First-principles data

At the r2SCAN+rVV10 level, Na<sub>2</sub>PdCl<sub>5</sub> (C2/m, monoclinic) shows a calculated density of 2.76 g/cm3, a cohesive energy of 3.04 eV/atom and a N(E<sub>F</sub>) of 0.07 per eV per atom.
At the r2SCAN level, Ge<sub>2</sub>ON<sub>2</sub> (Cmc2<sub>1</sub>, orthorhombic) shows an enthalpy of formation of -0.66 eV/atom.
At the r2SCAN level, NaNb4O6 (P4/mmm) shows a hyperbolic bandwidth of 0.00 eV, a C*<sub>ab</sub> of 3, a CIE L* of 70, a CIE a* of 2, a colour coordinate b* of 2 and a lowest of the three principal plasma energies of 3.50 eV.
At the r2SCAN+D4 level, Ti<sub>2</sub>Ta<sub>2</sub>S<sub>5</sub> (R3m, rhombohedral) shows a calculated density of 6.95 g/cm3, a formation energy with respect to competing phases of 67 meV atom⁻¹ and a N(E<sub>F</sub>) of 0.30 per eV per atom.
According to r2SCAN, La5Pb3C (P63/mcm) has a computed band-gap energy of 0.00 eV.
According to r2SCAN, HfSiAs (P4/nmm, tetragonal) has a calculated density of 8.82 g/cm3, a formation energy with respect to competing phases of 21 meV atom⁻¹, a cohesive energy of 5.38 eV/atom and a N(E<sub>F</sub>) of 0.30 per eV per atom.
At the r2SCAN+rVV10, from the optical spectrum level, K<sub>3</sub>Re<sub>2</sub>P<sub>4</sub> (Cm, monoclinic) shows a plasma frequency of the conduction electrons of 1.88 eV.
According to HSE06, KNa<sub>4</sub>LiBi<sub>2</sub> (R-3m, rhombohedral) has a computed band-gap energy of 0.43 eV.
Measurements on HgIn2Te4 (I-4) find a band gap of 0.86 eV. At the HSE06 level, defect chalcopyrite HgIn<sub>2</sub>Te<sub>4</sub> shows a computed smallest valence-to-conduction band separation at the same k-point of 1.29 eV.
At the crystal optics for second-harmonic generation (r2SCAN's bands, shifted to HSE06's gap) level, Li<sub>2</sub>TlBi<sub>3</sub>F<sub>16</sub> (P-4, tetragonal) (wavelength: 1064) shows a walk-off angle along the optimal phase-matching direction at 1064 nm of 3.5 deg, a birefringence (λ = 1064 nm) of 0.102 and a min. phase-matched λ<sub>2ω</sub> of 429 nm.
When Sb2OS2 (kermesite, P-1) is measured, the density is 4.68 g/cm³ (specific gravity). According to r2SCAN+D4, Sb2OS2 (P21/m) has a calculated density of 5.05 g/cm3.
At the r2SCAN, of the electrons alone, at long wavelengths level, MgAlSiN<sub>3</sub> (Cc, monoclinic) shows a refraction index of 2.029 and a birefringence of 0.040.
At the r2SCAN level, Rb<sub>2</sub>LiTlF<sub>6</sub> (Fm-3m, cubic) shows an average volume per atom of 15.3 Å³/atom.
At the r2SCAN level, LaAgO<sub>2</sub> (R-3m, rhombohedral) shows a highest Γ-point phonon frequency without LO–TO splitting of 575 1/cm, a phonon frequency ω of the strongest Raman-active mode with 120 < ω < 400 cm⁻¹ of 302 1/cm, a scattering efficiency S of the strongest band at Raman shifts from 120 to 400 cm⁻¹ of 462.1 10⁻⁹ per cm and steradian, a total Raman dS/dΩ (non-LO modes, 120–400 cm⁻¹) of 462.1 10⁻⁹ per cm and steradian and a peak area of the strongest Raman mode in the 120–400 cm⁻¹ region normalized to the area of the entire spectrum of 96 %.
At the r2SCAN, for the best-conducting or the mean polarisation level, Ba<sub>3</sub>Ge<sub>5</sub> (Cmcm, orthorhombic) (remark: above a zero of ε1 at 0.48 eV that is too damped to count) shows a lowest plasmon energy for the electric field along the most conductive direction or averaged over directions of 11.62 eV.
According to r2SCAN+U, KNaNiO<sub>3</sub> (Cmcm, orthorhombic) has a net magnetization of 0.00 μB/atom.